DFT results

crystal	space group	lab value	functional	result
orthorhombic Ge2SSe	Pmn21, orthorhombic	Ge2SSe (alloy, Pnma): smallest direct gap = 1.38 eV (polarised absorption and photoreflectance)	GW (G0W0 from PBE)	computed smallest direct gap 1.578 eV
B27 CuY	-	-	DFT-PBEsol	V/N 20.7 A^3/atom